{"formula": "ferroelectric LiTaO3", "sg": "R3c", "case": "+3.38% shear strain between [0001] and [11-20]", "xc": "HSE06", "effective mass of electrons [m0]": 0.84}
{"formula": "Ag2CoI4", "sg": "P-42m", "case": "spins up-up-down", "xc": "HSE06", "theoretical energy band gap [eV]": 2.73}
{"formula": "MnRh5Ni2", "sg": "I4/mmm", "xc": "v2-sregTM", "remark": "doubtful", "magnetic moment [μB/atom]": 0.15}
{"formula": "Ti4N2O5", "sg": "I4cm", "xc": "PBEsol", "directionally averaged hole effective mass (harmonic mean) [m0]": 0.713, "G_Hill [GPa]": 114.6, "E_Hill [GPa]": 295.6, "C11 [GPa]": 456.3, "C12 [GPa]": 138.1}
{"formula": "Pd5Ag", "sg": "C2/m", "case": "+1% biaxial strain in the (001) plane", "xc": "HISS", "theoretical energy band gap [eV]": 0.00}
{"formula": "Ta5Mn4Co", "sg": "P4/mmm", "xc": "MACE-MPA-0 (machine-learned potential)", "remark": "without LO-TO splitting", "maximum zone-center phonon frequency (no LO-TO splitting) [cm^-1]": 260}
{"formula": "ordered TiI2.5Br0.5", "sg": "Amm2", "case": "+1% biaxial strain in the (001) plane", "xc": "LDA", "mean atomic volume [Å³ per atom]": 30.5}
{"formula": "Al3B5N5Sb3", "sg": "P3m1", "xc": "r²SCAN+rVV10", "mass density [g cm⁻³]": 4.910, "mean nearest-neighbor separation [angstrom]": 1.990, "lattice constant a [angstrom]": 2.820, "unit cell dimension c [angstrom]": 28.00}
{"formula": "IrRhCoCu", "sg": "P3m1", "case": "spins up-up-down-down", "xc": "PBEsol", "remark": "doubtful", "energy relative to the state initialized with parallel spins [meV per Co atom]": 194.7}
{"formula": "Mg3TiRh4", "sg": "P4/mmm", "case": "+3.6% uniaxial strain along [001]", "xc": "PET-OMAD-S (machine-learned potential)", "mean atomic volume [Å³ per atom]": 14.6}
{"formula": "HfNiSi3", "sg": "P2/m", "case": "+1.6% biaxial strain in the (100) plane", "xc": "PBEsol", "DOS within ~0.2 eV of EF [states/eV per atom]": 0.205, "strain energy per atom [meV atom⁻¹]": 7.547, "mean in-plane normal stress in the tension-positive convention [GPa]": 5.078}
{"formula": "ordered AuCd0.5Zn0.5", "sg": "P4/mmm", "xc": "GAM", "mean atomic volume [Å³ per atom]": 18.5}
{"formula": "Y2Mn3CoGe4", "sg": "P-4m2", "xc": "r²SCAN", "theoretical energy band gap [eV]": 0.00}
{"formula": "FeGa2S4", "sg": "P-3m1", "case": "spins alternating (0001) planes", "xc": "LDA", "magnetic moment [μB/atom]": 0.00}
{"formula": "Ru2B3", "sg": "P6_3/mmc", "xc": "r²SCAN", "formation energy per atom [eV per atom]": -0.36}
{"formula": "La2NiAl4Ge2", "sg": "I4/mmm", "case": "-1.2% biaxial strain in the (100) plane", "xc": "PBEsol", "DOS within ~0.2 eV of EF [states/eV per atom]": 0.498, "strain energy per atom [meV atom⁻¹]": 3.231, "mean in-plane normal stress in the tension-positive convention [GPa]": -2.253}
{"formula": "RuIr", "sg": "P-3m1", "case": "-3% biaxial strain in the (0001) plane", "xc": "r²SCAN", "mean atomic volume [Å³ per atom]": 13.4}
{"formula": "BeCuGaSe3", "sg": "Cc", "case": "+1% biaxial strain in the (001) plane, other dimensions held", "xc": "PBEsol", "directionally averaged hole effective mass (harmonic mean) [m0]": 0.309, "strain energy per atom [meV atom⁻¹]": 2.084, "mean in-plane normal stress in the tension-positive convention [GPa]": 1.706}
{"formula": "A15-type V3Ge", "case": "+1.5% uniaxial strain along [110]", "xc": "PET-MAD-S 1.6 (machine-learned potential)", "mean atomic volume [Å³ per atom]": 13.4, "lab value": "unstrained V3Ge (Pm-3n): volume 13.61 Å³/atom (diffraction)"}
{"formula": "ordered Ga0.5Al0.5Sb0.625As0.375", "sg": "P3m1", "case": "-2.25% biaxial strain in the (11-20) plane, other dimensions held", "xc": "r²SCAN", "theoretical energy band gap [eV]": 0.00}
{"formula": "Ba4HgPb2", "sg": "R-3m", "xc": "SevenNet-l3i5 (machine-learned potential)", "K0 [GPa]": 22}
{"formula": "Co2NiPd3", "sg": "P3m1", "case": "on the lattice of Co2NiCu3", "xc": "PBEsol", "DOS within ~0.2 eV of EF [states/eV per atom]": 0.976, "spin polarization ratio near the Fermi energy [%]": -60.06, "maximum local spin moment [μB]": 1.793, "orbital magnetic moment of the most magnetic element [μB]": 0.067}
{"formula": "Zr2Sn", "sg": "P6_3/mmc", "xc": "PBEsol", "frequency of the lowest Γ-point optical mode (negative values denote imaginary frequencies) [cm^-1]": 71.31}
{"formula": "Mg2AsN3", "sg": "Cmce", "xc": "HSE06", "theoretical energy band gap [eV]": 3.23}